Computed values

Within LDA, a neutral bismuth vacancy defect in BiSO in I4/mmm (30-atom cell) (remark: doubtful) is found to have a calculated largest energy gap near the Fermi level of 0.487 eV. SbVO4 in I41md was studied in PBE0 (remark: doubtful), where its calculated largest energy gap near the Fermi level equals 2.461 eV. Within vdW-DF-cx, antimony substituting for aluminum in chalcopyrite AlCuS2 in I-42d (1 in 8) is found to have a calculated largest energy gap near the Fermi level of 1.250 eV and a calculated highest occupied to lowest unoccupied eigenvalue gap of 1.250 eV. Experimentally, undoped AlCuS2 (I-42d) has a band gap of 3.5 eV (optical absorption and thermoreflectance). Within BLYP, SnSrS2 in Cm is found to have a calculated largest energy gap near the Fermi level of 0.650 eV and a calculated highest occupied to lowest unoccupied eigenvalue gap of 0.650 eV. Within DD-RSH-CAM+SOC, bismuth substituting for arsenic in In2CaAs2O7 in R32 (1 in 6) is found to have a calculated largest energy gap near the Fermi level of 5.493 eV and a calculated highest occupied to lowest unoccupied eigenvalue gap of 5.493 eV. Arsenic substituting for oxygen (site 4 of 4) in VBa2O4 in P21/c (1 in 16) was studied in HSE06, where its calculated largest energy gap near the Fermi level equals 2.176 eV, its calculated highest occupied to lowest unoccupied eigenvalue gap equals 2.176 eV, its total spin magnetic moment of the cell equals 3 Bohr magnetons and its maximum site-projected spin moment equals 0.762 Bohr magnetons. Within PBEsol+D3(BJ), a neutral beryllium antisite on the cadmium site in CdBeSSe in P3m1 (36-atom cell) is found to have a calculated largest energy gap near the Fermi level of 1.146 eV and a calculated highest occupied to lowest unoccupied eigenvalue gap of 1.146 eV. Lead substituting for aluminum (site 1 of 2) in Al2In4P5As in Pmm2 (1 in 4) was studied in r²SCAN (remark: doubtful), where its calculated largest energy gap near the Fermi level equals 0.211 eV. Antimony substituting for bismuth (site 1 of 2) in a sheet of ordered Sn0.5Ge0.5Bi2Te4 (25% Sb) was studied in N12-SX, where its calculated largest energy gap near the Fermi level equals 1.042 eV and its calculated highest occupied to lowest unoccupied eigenvalue gap equals 1.042 eV. wurtzite BP in P63mc was studied in PBEsol, where its calculated largest energy gap near the Fermi level equals 0.827 eV and its calculated highest occupied to lowest unoccupied eigenvalue gap equals 0.827 eV. When BP (F-43m) is measured, the band gap is 2.0 eV (298 K). Within DD-r2SCANH, cobalt substituting for palladium in PdFr2Br6 in Fm-3m (1 in 4) is found to have a calculated largest energy gap near the Fermi level of 1.199 eV, a calculated highest occupied to lowest unoccupied eigenvalue gap of 1.121 eV and a total spin magnetic moment of the cell of 1 Bohr magnetons. A neutral lead vacancy defect (next to 6 S) in ordered PbS0.75Se0.25 in R-3m (32-atom cell) was studied in HSE06, where its calculated largest energy gap near the Fermi level equals 0.733 eV and its calculated highest occupied to lowest unoccupied eigenvalue gap equals 0.000 eV. Mercury substituting for silver (6-fold site) in AgTeO3 in P21/m (1 in 8) was studied in HSE06, where its calculated largest energy gap near the Fermi level equals 1.860 eV and its calculated highest occupied to lowest unoccupied eigenvalue gap equals 0.000 eV. Within r²SCAN, zinc substituting for indium (site 1 of 2) in PbIn2Br6 in R3 (1 in 8) is found to have a calculated largest energy gap near the Fermi level of 1.904 eV and a calculated highest occupied to lowest unoccupied eigenvalue gap of 0.000 eV. Bi substituting for Po in La2S2Po in P-3m1 (16.7% Bi) was studied in B3LYP (remark: doubtful: a hybrid seldom loses a moment, so this one has probably kept a false state from its start), where its calculated largest energy gap near the Fermi level equals 1.731 eV, its calculated highest occupied to lowest unoccupied eigenvalue gap equals 0.000 eV, its total spin magnetic moment of the cell equals 0.000 Bohr magnetons and its maximum site-projected spin moment equals 0.000 Bohr magnetons. Within SG4, a neutral cadmium antisite on the tin site in Sn2CdPb3S6 in P-1 (36-atom cell) is found to have a calculated largest energy gap near the Fermi level of 0.303 eV and a calculated highest occupied to lowest unoccupied eigenvalue gap of 0.303 eV. Within HSE06, a neutral zinc antisite on the beryllium site in ZnBe2BaB2O6F2 in P-3 (42-atom cell) is found to have a calculated largest energy gap near the Fermi level of 6.778 eV and a calculated highest occupied to lowest unoccupied eigenvalue gap of 6.778 eV. Within HSE06, niobium substituting for silicon in α-cristobalite SiO2 in P41212 (6.25% Nb) (remark: doubtful: the cells may differ in a second way, such as a distortion that only some of them made, so their differences needn't come from the stated change) is found to have a calculated largest energy gap near the Fermi level of 4.165 eV and a calculated highest occupied to lowest unoccupied eigenvalue gap of 2.467 eV. As measured, undoped SiO2 (amorphous, fused silica) has a band gap of 9.0 eV (298 K). alpha-AgGaO2 in R-3m was studied in r²SCAN, where its calculated largest energy gap near the Fermi level equals 1.069 eV and its calculated highest occupied to lowest unoccupied eigenvalue gap equals 1.069 eV. Experimentally, it has a band gap of 2.38 eV (α, delafossite). Within HSEsol+SOC, Se substituting for Sn in chalcopyrite CdSnP2 in I-42d (1 in 8) is found to have a calculated largest energy gap near the Fermi level of 0.666 eV and a calculated highest occupied to lowest unoccupied eigenvalue gap of 0.666 eV. As measured, undoped CdSnP2 (chalcopyrite, I-42d) has a band gap of 1.17 eV (298 K, direct). Within HSE06, cadmium substituting for aluminum (site 6 of 7) in Al7P5As2 in Cm (1 in 21) is found to have a calculated largest energy gap near the Fermi level of 2.041 eV and a calculated highest occupied to lowest unoccupied eigenvalue gap of 0.000 eV. Within LDA, a neutral silicon vacancy defect (site 1 of 3) in Si7C in I-42m (32-atom cell) is found to have a calculated largest energy gap near the Fermi level of 0.218 eV and a calculated highest occupied to lowest unoccupied eigenvalue gap of 0.000 eV. Cadmium substituting for aluminum in WMnAl2O8 in Cmmm (1 in 4) was studied in HSE06, where its calculated largest energy gap near the Fermi level equals 1.318 eV, its calculated highest occupied to lowest unoccupied eigenvalue gap equals 0.000 eV, its total spin magnetic moment of the cell equals 5 Bohr magnetons and its maximum site-projected spin moment equals 2.958 Bohr magnetons. Within r2SCAN+rVV10, antimony substituting for arsenic in H2CuFe2As2O10 in P-1 (1 in 4) (remark: not the ground state) is found to have a calculated largest energy gap near the Fermi level of 1.466 eV and a calculated highest occupied to lowest unoccupied eigenvalue gap of 1.466 eV.